Simulation summary

Within r2SCAN meta-GGA, Cd4SSe2Te (Pmmm) is found to have a formation energy of -0.58 eV per atom.
Zn3SSe2 (I-4m2) was studied in WC (remark: doubtful: it includes the strain energy of another functional's geometry), where its formation energy equals -0.72 eV per atom.
VNbCN (Pm) was studied in DFT (PBEsol), where its calculated density equals 7.162 g/cc, its mean nearest-neighbour (NN) spacing equals 2.128 angstrom, its unit-cell parameter a equals 4.978 angstrom, its lattice parameter b equals 2.747 angstrom, its c-axis length equals 5.761 angstrom and its lattice angle β of the conventional cell equals 90.01 °.
Within rev-vdW-DF2, a sheet of CoBr2 (two layers, parallel, Br over Co) is found to have a unit-cell parameter a of 3.681 angstrom, a mean nearest-neighbour (NN) spacing of 2.567 angstrom, a thickness d from the bottommost to the topmost atom of 8.994 angstrom and a center-to-center interlayer distance of 6.114 angstrom.
hexagonal close-packed Mg was studied in MEAM (force field), where its volume equals 23.2 Å³ per atom. Experiment gives it a volume of 23.24 Å³/atom (diffraction).
Within PBE+D3(BJ), a two-dimensional structure of Zn2AsBr (two layers, parallel, Br over Zn) (remark: doubtful) is found to have a WF of 3.99 eV.
Within WC, Li3PSe2S2 (P-42m) (2 + 2 superlattice) is found to have a calculated band gap Eg of 1.82 eV.
Within DFT (PBE), a two-dimensional structure of MoTe2 (two layers, parallel, Te over Te) is found to have an IP of 4.86 eV.
Within r2SCAN meta-GGA, Pd2Cu2InSnBi2 (P3m1) (2 + 2 superlattice) is found to have a mean density of states in a window of roughly ±0.4 eV centred on EF of 0.364 states/eV per atom.
Ge4S2TeSe (Pm) (3 + 3 superlattice) was studied in DFT-LDA (remark: doubtful: it includes the strain energy of another functional's geometry), where its formation energy equals -0.18 eV per atom.
Within PBE+D3(BJ), WSeTe (P-6m2) is found to have a formation energy of -0.28 eV per atom.
Within r2SCAN+D3(BJ), a two-dimensional structure of CuAl2S4 is found to have a mean density of states in a window of roughly ±0.2 eV centred on EF of 0.317 states/eV per atom.